DFT results

Ni2Pt2GeSi3 (space group Pm) / PET-OMat-S (machine-learned potential) (remark: without LO-TO splitting) / maximum zone-center phonon frequency (no LO-TO splitting): 382 cm-1
PdPtGe (space group Pm) / PET-OMAD-S (machine-learned potential) (remark: without LO-TO splitting) / maximum zone-center phonon frequency (no LO-TO splitting): 249 cm-1
ordered Ge0.5Si2.5N4 (space group Pm), -1.5% axial strain in the [010] direction / PET-MAD-S 1.6 (machine-learned potential) (remark: without LO-TO splitting) / maximum zone-center phonon frequency (no LO-TO splitting): 1052 cm-1
zinc metasilicate (space group Cm) / MACE-MPA-0 (machine-learned potential) (remark: doubtful: it relaxed to a cell whose proportions differ from the given one's by over 8%; without LO-TO splitting) / maximum zone-center phonon frequency (no LO-TO splitting): 934 cm-1
ordered Sc0.75Al0.25N (space group P-43m), +1.5% [110] uniaxial strain, lateral dimensions fixed / DFT (PBEsol) (remark: without LO-TO splitting) / maximum zone-center phonon frequency (no LO-TO splitting): 617 cm-1
Ga2AlN3 (space group Imm2), +1.5% (001) biaxial strain, out-of-plane dimension fixed / PET-OMat-S (machine-learned potential) (remark: without LO-TO splitting) / maximum zone-center phonon frequency (no LO-TO splitting): 657 cm-1
3R-MoS2 (space group R3m), +0.75% biaxial strain in the (0001) plane / MACE-MPA-0+D3(BJ) (machine-learned potential) (remark: without LO-TO splitting) / maximum zone-center phonon frequency (no LO-TO splitting): 481 cm-1 [measured: unstrained MoS2 (P63/mmc): highest zone-centre phonon = 470 cm⁻¹ (300 K, infrared reflectivity)]
NiPdPtFe (space group Pmmm) / PET-OMat-S (machine-learned potential) (remark: without LO-TO splitting) / maximum zone-center phonon frequency (no LO-TO splitting): 224 cm-1
GaAgCs2Cl6 (space group P-3m1), +1.6% axial strain in the [0001] direction / SevenNet-l3i5+D3(BJ) (machine-learned potential) (remark: without LO-TO splitting) / maximum zone-center phonon frequency (no LO-TO splitting): 257 cm-1
NaAgBr2 (space group P4/mmm) / DFT (PBEsol) (remark: without LO-TO splitting) / maximum zone-center phonon frequency (no LO-TO splitting): 179 cm-1
MgBe2P2 (space group P-3m1), on the lattice of MgBe2As2 / DFT (PBEsol) (remark: without LO-TO splitting) / maximum zone-center phonon frequency (no LO-TO splitting): 475 cm-1
Ag3Bi (space group Pm-3m) / DFT (PBE) (remark: without LO-TO splitting) / maximum zone-center phonon frequency (no LO-TO splitting): 116 cm-1
lanthanum copper oxyselenide (space group P4/nmm) / PET-OMAD-S+D3(BJ) (machine-learned potential) (remark: doubtful: it relaxed to a cell whose proportions differ from the given one's by over 8%; without LO-TO splitting) / maximum zone-center phonon frequency (no LO-TO splitting): 383 cm-1
NbMoS4 (space group P-6m2) / PBE+D3(BJ) (remark: without LO-TO splitting) / maximum zone-center phonon frequency (no LO-TO splitting): 445 cm-1
WNb (space group Cmme) / DFT (PBE) (remark: without LO-TO splitting) / maximum zone-center phonon frequency (no LO-TO splitting): 220 cm-1
NiAs-type titanium monosulfide, +1.5% axial strain in the [11-20] direction / SevenNet-0 (machine-learned potential) (remark: without LO-TO splitting) / maximum zone-center phonon frequency (no LO-TO splitting): 386 cm-1
R8 silicon / DFT (r2SCAN) (remark: without LO-TO splitting) / maximum zone-center phonon frequency (no LO-TO splitting): 479 cm-1 [measured: Si (Fd-3m): highest zone-centre phonon = 521 cm⁻¹ (at room temperature, by Raman spectroscopy)]
In3B3Sb5As (space group P3m1) / PET-OMAD-S (machine-learned potential) (remark: without LO-TO splitting) / maximum zone-center phonon frequency (no LO-TO splitting): 612 cm-1
ordered In0.2Al0.8N (space group R-3m), biaxial ε∥ = -0.75%, (0001) plane / DFT (PBEsol) (remark: without LO-TO splitting) / maximum zone-center phonon frequency (no LO-TO splitting): 798 cm-1
Cd2PI (space group R3m), -1.5% (0001) biaxial strain, out-of-plane dimension fixed / PET-OMat-S+D3(BJ) (machine-learned potential) (remark: without LO-TO splitting) / maximum zone-center phonon frequency (no LO-TO splitting): 298 cm-1
SeS2 (space group C2) / PBE+D3(BJ) (remark: without LO-TO splitting) / maximum zone-center phonon frequency (no LO-TO splitting): 435 cm-1
ordered Si0.5Sn0.5 (space group Fmmm) / DFT (PBEsol) (remark: without LO-TO splitting) / maximum zone-center phonon frequency (no LO-TO splitting): 412 cm-1
ordered Cd0.75Zn0.25S (space group P3m1) / PET-OMat-S (machine-learned potential) (remark: without LO-TO splitting) / maximum zone-center phonon frequency (no LO-TO splitting): 308 cm-1
SnZn2SiO6 (space group R3) / SevenNet-l3i5 (machine-learned potential) (remark: without LO-TO splitting) / maximum zone-center phonon frequency (no LO-TO splitting): 671 cm-1